Simulation summary

When monoclinic Al3Ga2P3As2 [Cm, monoclinic] is calculated with PBE, the calculated electronic band gap is 1.55 eV. When the (010) surface of Nb2AsP [Imm2] (3.4 Å film) is calculated with WC+SOC, the E_vac − E_VBM is 4.92 eV. We ran PET-OMat-S (machine-learned potential) on monoclinic YSc5N6 [C2/m, monoclinic] and found that its mean atomic volume is 12.1 Å³ per atom. We ran PBE+D3(BJ) on a (111) slab of alpha-lithium oxide (13.2 Å slab) and found that its E_vac − E_VBM is 3.88 eV. When a (110) slab of tetragonal AgInTe2 (silver indium telluride) [I-42d, tetragonal] (6.7 Å slab) is calculated with HSE06@PBE, the E_vac − E_VBM is 5.62 eV. When a (0001) surface slab of Ti3Pb (approximately 10 Å thick, with Sn on the outermost Pb sites) is calculated with WC, the net magnetic moment μ is 0.19 μ_B/atom. We ran GLLB-SC on an isolated sheet of 3R-tungsten disulfide (1L) and found that its CBM effective mass is 0.31 mₑ. When silicon replacing gallium (site 2 of 2) in monoclinic ordered Ga0.4Al0.6As [Cm, monoclinic] (1 of 6 replaced) is calculated with r2SCAN, the lattice parameter a is 6.968 Å, the b is 4.017 Å, the unit-cell parameter c is 16.46 Å, the average of the 4 shortest interatomic distances from the doping site is 2.397 Å and the change in cell volume per atom is -0.031 %. We ran PBEsol on a (100) slab of tetragonal Al3PAs2 [I-4m2, tetragonal] (5.9 Å slab) and found that its E_vac − E_VBM is 5.43 eV. We ran MACE-MPA-0 (machine-learned potential) on a (11-20) slab of rhombohedral C3Si5 [R3m, rhombohedral] (7.9 Å slab) and found that its E_surf is 1.25 J/m². We ran SevenNet-0 (machine-learned potential) on a neutral oxygen monovacancy (site 3 of 6) in orthorhombic ordered Hf0.25Zr0.75O2 [Amm2, orthorhombic] (pure-element reservoirs, 24-atom supercell) and found that its ΔE_f is 6.27 eV. When the (11-20) surface of HfSiC2 [P3m1] (6.7 Å film) is calculated with PBEsol, the E_vac − E_VBM is 3.86 eV. When orthorhombic YScB4 [Pmmm, orthorhombic] is calculated with rSCAN (remark: doubtful: it includes the strain energy of another functional's geometry), the mixing energy relative to YB2 and ScB2 in the P6/mmm structure is 28.75 meV atom⁻¹. When a (001) slab of monoclinic FeNi2 [P2/m, monoclinic] (6.0 Å slab) is calculated with PBEsol, the average distance from each atom to its closest neighbor is 2.438 Å, the distance between the top and bottom atomic planes of the slab is 4.034 Å and the closest atom–atom distance is 2.420 Å. We ran LDA on vanadium replacing titanium in trigonal HfZrTiN3 [P3m1, trigonal] (doped at 1 in 4, biaxially strained by +3% in the (0001) plane) (remark: doubtful: it includes the strain energy of another functional's geometry) and found that its ΔE_sub is 1.74 eV. We ran PET-OMAD-S (machine-learned potential) on cubic Sn4GeC3 [P-43m, cubic] and found that its bulk modulus is 99 GPa. We ran PBE on a (010) slab of orthorhombic ordered W0.25Mo0.75 [Cmmm, orthorhombic] (4.5 Å slab) (remark: doubtful) and found that its near-Fermi-level density of states (DOS, window half-width ≈ 0.2 eV) is 1.150 states/eV per atom. We ran HSE06@PBE on a neutral oxygen monovacancy (4-fold site) in post-perovskite magnesium metagermanate [Cmcm, orthorhombic] (supercell size: 30 atoms) and found that its calculated maximum gap around the Fermi energy is 3.232 eV and its calculated highest occupied to lowest unoccupied eigenvalue gap is 3.232 eV. In the lab, undoped MgGeO3 (Pbca) shows an optical gap of 5.68 eV (polycrystal, 295 K, diffuse reflectance). When a (11-20) surface slab of PdAu (approximately 7 Å thick, {110} in cubic notation) is calculated with PBEsol (remark: doubtful), the near-Fermi-level density of states (DOS, window half-width ≈ 0.2 eV) is 0.777 states/eV per atom. When rock-salt potassium iodide is calculated with SCAN (remark: doubtful: it includes the strain energy of another functional's geometry), the E_form is -1.81 eV per atom. Experiment gives it a formation enthalpy of -327.9 kJ/mol (compiled standard enthalpy). We ran PBE+D3(BJ) on an isolated sheet of rhombohedral Bi2Te3 (bismuth telluride) [R-3m, rhombohedral] (1L) and found that its average distance from each atom to its closest neighbor is 3.094 Å, its geometric thickness (center to center of the outermost atoms) is 7.582 Å and its lattice parameter a is 4.349 Å. When selenium replacing arsenic (site 8 of 8) in monoclinic Sc3B5As8 [Pm, monoclinic] (1 of 16 replaced) is calculated with PBEsol, the near-Fermi-level density of states (DOS, window half-width ≈ 0.4 eV) is 0.287 states/eV per atom. When indium replacing germanium in tetragonal BaTiGe [P4/nmm, tetragonal] (doped with 25% indium and biaxially strained by -1.6% in the (001) plane) is calculated with RPBE, the near-Fermi-level density of states (DOS, window half-width ≈ 0.4 eV) is 1.352 states/eV per atom. When a neutral sulfur-on-niobium antisite defect in hexagonal NbMoS4 [P-6m2, hexagonal] (pure-element reservoirs, 24-atom supercell) is calculated with PBE+D3(BJ), the ΔE_f is 4.67 eV.